Calculated properties

Within r2SCAN meta-GGA, Li2MgPb (Fm-3m) is found to have a calculated bandgap energy of 0.0 eV.

TaNaP₂ (R3̄m) was studied in BLYP, where its N(E) within ~0.2 eV of EF equals 0.304 states/eV per atom and its mean magnitude of the group velocity on the Fermi surface equals 5.173 10⁵ m/s.

BiLiSe₂ (R3̄m) was studied in PET-OMAD-S (machine-learned potential), where its C44 equals 21.55 GPa, its Poisson's ratio from the Hill-averaged bulk and shear moduli equals 0.258, its isotropic aggregate VP equals 3.192 km/s, its vt (polycrystal) equals 1.823 km/s and its elastic Debye temperature θD equals 211.1 K.

wurtzite BP (at 6 GPa) was studied in DFT (PBEsol), where its volume per atom equals 11 A^3/atom. In the lab, BP (F-43m) at ambient pressure shows a volume of 11.68 Å³/atom (diffraction).

ScRh3B (Pm-3m) was studied in DFT (PBEsol), where its ρ equals 8.964 g/cm3, its average nearest-neighbor distance equals 2.205 Å, its a-axis lattice constant equals 4.072 Å and its average nearest-neighbor distance at the 12-coordinate Sc site equals 2.879 Å. In experiments on it, a = 4.078 Å (antiperovskite).

Within DFT (PBEsol), AuCu3-type YIn3 (Pm-3m) (+0.5% biaxial strain in the (001) plane) (remark: without LO-TO splitting) is found to have a top zone-centre optical mode of 165 1/cm.

Within r2SCAN meta-GGA, tetragonal TiH₂ (at 7.5 GPa) is found to have an intrinsic resistivity at 300 K of 18 uOhm cm. When TiH2 (Fm-3m) at ambient pressure is measured, the resistivity is 71 μΩ cm (polycrystal, 298 K, AC impedance at 10 Hz).

CaCN₂ (R3̄m) (+1.5% uniaxial strain along [0001]) was studied in r2SCAN meta-GGA, where its calculated bandgap energy equals 4.1 eV.

B3 AlAs was studied in GFN1-xTB (tight binding), where its volume per atom equals 22 A^3/atom. Experiment gives it a volume of 22.67 Å³/atom (diffraction).

rock-salt MgS (Fm-3m) (at 10 GPa) was studied in PET-MAD-S 1.6 (machine-learned potential), where its volume per atom equals 16 A^3/atom. In the lab, MgS (Fm-3m) at ambient pressure shows a volume of 17.61 Å³/atom (diffraction).

CSi₇ (P4̄m2) was studied in DFT-LDA, where its N(E) within ~0.2 eV of EF equals 0.054 states/eV per atom.

Li (Fm-3m) was studied in r2SCAN meta-GGA, where its N(E) within ~0.4 eV of EF equals 0.440 states/eV per atom and its energy relative to bcc equals -2.29 meV atom⁻¹.